Simulation summary

Calculations on Ag2As2Ba (I4/mmm) with r²SCAN yield an average volume per atom of 23.6 Å^3/atom. As measured, it has a volume of 23.02 Å³/atom (295 K, diffraction).
With r²SCAN, we obtain for Al3Ga2LiO8 (P4332) a K_0 of 207 GPa.
With rev-vdW-DF2, we obtain for As8H6Ir8N2RuS10 (P21/c) an average volume per atom of 14.3 Å^3/atom.
With r²SCAN, we obtain for KO4Re (I41/a) a magnetic moment of 0.00 μB per atom.
Calculations on a (001)-oriented surface of CsRu3Sc3SnY (I-4m2) with r²SCAN yield a surface formation energy of 0.06 J m-2.
With the study of doping limits (r²SCAN+rVV10, against HSE06's band edges), we obtain for AlGeTe (R-3m) an E_pin(p-type) − E_VBM of -0.65 eV.
Calculations on a (01-15)-oriented surface of N19Ta20 (R-3m) with r²SCAN yield a surface formation energy of 3.07 J m-2.
Calculations on a (110)-oriented surface of thortveitite-type Lu2O7Si2 with r²SCAN+rVV10 yield a surface formation energy of 1.34 J m-2.
Calculations on Fe6GaRu7 (R-3) with r²SCAN yield a K_0 of 232 GPa.
With r²SCAN+rVV10, we obtain for cubic O3PbTi a computed VBM–CBM gap of 1.90 eV.
Calculations on Ge2N4PoTeZr12 (Pmm2) with r²SCAN yield a rigidity modulus of 80 GPa and an E-modulus of 202 GPa.
Calculations on LaBiO3 (C2/m) with r²SCAN yield a computed E_g^dir of 2.67 eV.
Calculations on Tl2O3 (Ia-3) with r²SCAN yield a D_calc of 10.18 g cm⁻³, a cohesive energy of the solid of 3.32 eV per atom and a density of states at the Fermi level of 0.048 per eV per atom. In experiments on it, the density is 10.2 g/cm³ and the cohesive energy is 3.12 eV per atom (heats of formation).
Calculations on As2Cs2CuGa (Ibam) with r²SCAN+rVV10 yield a formation energy per atom of -0.47 eV per atom.
Calculations on Sc8ThN9 (I4/mmm) with r²SCAN yield a formation energy per atom of -2.06 eV per atom.
With r²SCANh, we obtain for C3In2N6 (P312) an average volume per atom of 14.0 Å^3/atom.